Simulation summary

We ran PBEsol on ordered In₀.₅Ga₀.₅AlO₃ (Cm) (under biaxial strain of +1.5% in the (010) plane) and found that its atomic volume is 11.1 A^3/atom.

We ran PBE on Al (Im-3m) and found that its atomic volume is 17.0 A^3/atom. When Al (Fm-3m) is measured, the volume is 16.41 Å³/atom (diffraction).

When β-Si3N4 (P63/m) (started as P63/m) is calculated with vdW-DF2, the atomic volume is 11.1 A^3/atom. In the lab, it shows a volume of 10.39 Å³/atom (200 K, diffraction).

We ran LDA on Al<sub>4</sub>P<sub>2</sub>AsSb (P-42m) and found that its atomic volume is 22.5 A^3/atom.

When Cd<sub>2</sub>CrO<sub>4</sub> (Fmmm) is calculated with CHGNet 0.3.0 (machine-learned potential) (remark: not the ground state; doubtful: it relaxed to a cell whose proportions differ from the given one's by over 8%), the atomic volume is 12.1 A^3/atom.

We ran PBE on LiCrAsBr (P3m1) and found that its atomic volume is 19.5 A^3/atom.

When Ba<sub>3</sub>AlAs<sub>3</sub> (Cmce) is calculated with PBEsol, the atomic volume is 31.7 A^3/atom. When Ba3AlAs3 (Cmce) is measured, the volume is 32.33 Å³/atom (200 K, diffraction).

We ran PBEsol on Ta2O5 (Pbam) and found that its atomic volume is 17.4 A^3/atom. Experiment gives Ta2O5 (Pmmm) a volume of 12.73 Å³/atom (diffraction).

When ZrTiV<sub>2</sub>Co<sub>4</sub>Si<sub>4</sub> (Pm) is calculated with PET-OMat-S (machine-learned potential), the atomic volume is 13.0 A^3/atom.

When Sn<sub>6</sub>SSe<sub>2</sub>Te<sub>3</sub> (C2/m) (-1% biaxial strain parallel to (001)) is calculated with PBEsol, the atomic volume is 27.9 A^3/atom.

We ran PBEsol on HfZrSiGe (Pm) and found that its atomic volume is 17.5 A^3/atom.

When MnTiO<sub>3</sub>-I is calculated with MACE-MPA-0 (machine-learned potential), the atomic volume is 11.4 A^3/atom. As measured, it has a volume of 10.89 Å³/atom (diffraction).

When Ti<sub>4</sub>Se<sub>3</sub>Te<sub>5</sub> (Pm) is calculated with r2SCAN+D3(BJ), the atomic volume is 25.7 A^3/atom.

We ran PBEsol on RuMo<sub>3</sub>Si<sub>8</sub> (Cmmm) (uniaxially strained by -2% along [010]) and found that its atomic volume is 14.8 A^3/atom.

We ran r²SCAN on SiSe2 (P3121) and found that its atomic volume is 25.7 A^3/atom. Experimentally, SiSe2 (Ibam) has a volume of 28.28 Å³/atom (diffraction).

We ran revPBE on TiHf2C2N (P3m1) and found that its atomic volume is 11.7 A^3/atom.